First-principles data

According to PET-MAD-S 1.6+D3(BJ) (machine-learned potential), trigonal Bi1 Cl12 Cs4 Ta1 (P-3m1) has a C$_{44}$ of 6.74 GPa.
According to SevenNet-0+D3(BJ) (machine-learned potential), rhombohedral Ge1 Hf1 Mg2 O6 (R3) has a C$_{44}$ of 71.12 GPa, a Voigt-Reuss-Hill Poisson ratio ν$_{VRH}$ of 0.286, a speed of sound (longitudinal, polycrystalline) of 6.429 km/s, a speed of sound (shear waves, polycrystal) of 3.522 km/s and a Debye characteristic temperature from elastic data of 531.2 K.
At the PBEsol level, cubic Al2 Li1 Rh1 (Fm-3m) shows a C$_{44}$ of 101.9 GPa, a Voigt-Reuss-Hill Poisson ratio ν$_{VRH}$ of 0.287, a speed of sound (longitudinal, polycrystalline) of 6.469 km/s, a speed of sound (shear waves, polycrystal) of 3.533 km/s and a Debye characteristic temperature from elastic data of 492.5 K.
According to PET-OMat-S (machine-learned potential), trigonal Al1 In1 N2 (P3m1) has a C$_{44}$ of 61.96 GPa.
At the LDA level, Mo (Im-3m) shows a C$_{44}$ of 112.2 GPa, a Voigt-Reuss-Hill Poisson ratio ν$_{VRH}$ of 0.304, a speed of sound (longitudinal, polycrystalline) of 6.662 km/s, a speed of sound (shear waves, polycrystal) of 3.537 km/s and a Debye characteristic temperature from elastic data of 476.6 K. Experimentally, it has a C44 of 110 GPa (bcc), a Poisson's ratio of 0.32, a longitudinal speed of sound of 6.25 km/s (polycrystal, 295 K), a transverse speed of sound of 3.41 km/s (bcc, at 2.25 MHz) and a Debye temperature of 380 K (approximate value).
At the rigid-ion Morse (force field) level, tetragonal Ca4 O5 Zn1 (I4/m) shows a C$_{44}$ of 51.55 GPa, a Voigt-Reuss-Hill Poisson ratio ν$_{VRH}$ of 0.264, a speed of sound (longitudinal, polycrystalline) of 7.403 km/s, a speed of sound (shear waves, polycrystal) of 4.193 km/s and a Debye characteristic temperature from elastic data of 593.7 K.
According to MACE-MPA-0 (machine-learned potential), trigonal Be1 Se1 Te1 Zn1 (P3m1) has a C$_{44}$ of 25.26 GPa, a Voigt-Reuss-Hill Poisson ratio ν$_{VRH}$ of 0.299, a speed of sound (longitudinal, polycrystalline) of 4.306 km/s, a speed of sound (shear waves, polycrystal) of 2.304 km/s and a Debye characteristic temperature from elastic data of 268.2 K.
At the PBE level, rhombohedral Ga1 In2 Lu1 O6 (R3) shows a C$_{44}$ of 57.78 GPa.
At the PBE level, VC (Fm-3m) (on the lattice of TiC) shows a C$_{44}$ of 155.7 GPa, a Voigt-Reuss-Hill Poisson ratio ν$_{VRH}$ of 0.178, a speed of sound (longitudinal, polycrystalline) of 8.547 km/s, a speed of sound (shear waves, polycrystal) of 5.350 km/s and a Debye characteristic temperature from elastic data of 809.2 K. Measurements on unstrained VC (Fm-3m) find a Poisson's ratio of 0.22 (298 K).
At the PET-MAD-S 1.6+D3(BJ) (machine-learned potential) level, CuAu-ordered InGaSb2 (P-4m2) shows a C$_{44}$ of 31.74 GPa, a Voigt-Reuss-Hill Poisson ratio ν$_{VRH}$ of 0.279, an empirical-model Hv of 3.604 GPa, a speed of sound (longitudinal, polycrystalline) of 3.709 km/s, a speed of sound (shear waves, polycrystal) of 2.053 km/s and a Debye characteristic temperature from elastic data of 215.9 K.
According to EAM (force field), tetragonal Co1 Fe2 Ni1 (I4/mmm) has a C$_{44}$ of 97.00 GPa, a Voigt-Reuss-Hill Poisson ratio ν$_{VRH}$ of 0.354, a speed of sound (longitudinal, polycrystalline) of 4.893 km/s, a speed of sound (shear waves, polycrystal) of 2.327 km/s and a Debye characteristic temperature from elastic data of 346.6 K.
At the PBE+D4 level, cubic Cu1 Se1 (F-43m) shows a C$_{44}$ of 15.13 GPa, a Voigt-Reuss-Hill Poisson ratio ν$_{VRH}$ of 0.443, a speed of sound (longitudinal, polycrystalline) of 3.942 km/s, a speed of sound (shear waves, polycrystal) of 1.265 km/s and a Debye characteristic temperature from elastic data of 157.2 K.